We ran DFT (r2SCAN) on LiFe2F6 (space group P42/mnm) and found that its volume is 10.9 Å^3/atom. When LiFe2F6 (P42nm) is measured, the volume is 11.34 Å³/atom (diffraction).

We ran DFT (r2SCAN) on MnCoIrSi (space group I-4m2, no. 119) and found that its E_form is -0.33 eV per atom.

We ran DFT (r2SCAN) on Sr7Pd (space group I4/m, no. 87) and found that its net magnetic moment μ is 0.00 μ_B/atom.

When Li4BiSe2I3 (space group P3m1) is calculated with r2SCAN+D4, the E_form is -1.14 eV per atom.

When Ta5Ni2Ge3 (space group P1, no. 1) is calculated with DFT (r2SCAN), the net magnetic moment μ is 0.00 μ_B/atom.

We ran DFT (r2SCAN) on KLi2FeO3 (space group Cmcm) and found that its calculated minimum direct energy gap is 2.55 eV.

When Ta3Ir13P2 (space group P4/mmm, no. 123) is calculated with DFT (r2SCAN), the net magnetic moment μ is 0.00 μ_B/atom.

We ran r2SCAN+rVV10 on Mg2RuCuAs2 (space group P4/nmm, no. 129) (no spin) and found that its E_form is -0.44 eV per atom.

We ran DFT (r2SCAN) on NaSrAs (space group P-62m, no. 189) and found that its volume is 27.1 Å^3/atom. Experiment gives NaSrAs (P-62m) a volume of 27.04 Å³/atom (diffraction).

When LiPt2NbS6 (space group P3m1, no. 156) is calculated with r2SCAN+rVV10, the density is 6.25 g/cm^3, the atomization energy per atom is 4.71 eV per atom and the total DOS at the Fermi energy is 0.381 per eV per atom.

We ran DFT (r2SCAN) on CuAuTe4 (space group P2/c) and found that its density is 7.72 g/cm^3, its ΔE vs. competing phases is -10 meV atom⁻¹, its atomization energy per atom is 2.81 eV per atom and its total DOS at the Fermi energy is 0.05 per eV per atom. In the lab, CuAuTe4 (kostovite, Pma2) shows a density of 7.94 g/cm³ (calculated from cell).

When KBiF6 (space group Fm-3m) is calculated with PBE0, the net magnetic moment μ is 0.00 μ_B/atom.

When ferroelectric LiTaO3 (space group R3c) is calculated with hybrid DFT (HSE06), the calculated minimum direct energy gap is 5.45 eV. Experiment gives it a smallest direct gap of 4.9 eV (298 K).

When CaWO4 (space group I-42m, no. 121) is calculated with hybrid DFT (HSE06), the calculated minimum direct energy gap is 5.85 eV, the density is 5.45 g/cm^3 and the ΔE vs. competing phases is 122 meV atom⁻¹. Experiment gives CaWO4 (I41/a) a density of 6.06 g/cm³ (phosphor).

When Rb2MnCrO4 (space group I-4) is calculated with DFT-PBE, the net magnetic moment μ is 0.38 μ_B/atom.

We ran hybrid DFT (HSE06) on CsPb2InO6 (space group C2/m) and found that its HSE06 bulk modulus is 45 GPa, its HSE06 shear modulus G is 19 GPa and its Young's modulus calculated with HSE06 is 51 GPa.

We ran r2SCAN+rVV10 on CsSrBr2Cl (space group P4_2/mcm, no. 132) and found that its volume is 38.0 Å^3/atom.

We ran r2SCAN+rVV10 on Ba3SrB8O16 (space group P2/c) and found that its E_form is -2.92 eV per atom.

We ran DFT-PBE on SbOF (space group P2_12_12_1, no. 19) and found that its calculated minimum direct energy gap is 3.83 eV.

We ran r2SCAN+rVV10 on Be4OI6 (space group R3, no. 146) and found that its volume is 30.4 Å^3/atom.

When VO (space group Pmmn) is calculated with DFT-PBE, the density is 5.83 g/cm^3, the ΔE vs. competing phases is 323 meV atom⁻¹ and the atomization energy per atom is 5.92 eV per atom. In the lab, VO (Fm-3m) shows a density of 5.758 g/cm³ and a cohesive energy of 1195 kJ/mol (heats of formation).

We ran a constant relaxation time in r2SCAN with spin-orbit coupling on Tl2CdSnSe4 (space group I-42m) (temperature: 300, doping: 20) and found that its Seebeck coefficient at room temperature and an electron concentration of 10²⁰ cm⁻³ in the constant relaxation time approximation is -82 μV K⁻¹ and its p-type Seebeck coefficient S (CRTA, p = 10²⁰ cm⁻³, T = 300 K) is 77 μV K⁻¹.

When CsHgCl3 (space group P4/mmm, no. 123) is calculated with hybrid DFT (HSE06), the calculated energy gap is 3.04 eV.

When LiCo2AsO6 (space group C2/m, no. 12) is calculated with DFT (r2SCAN), the net magnetic moment μ is 0.00 μ_B/atom.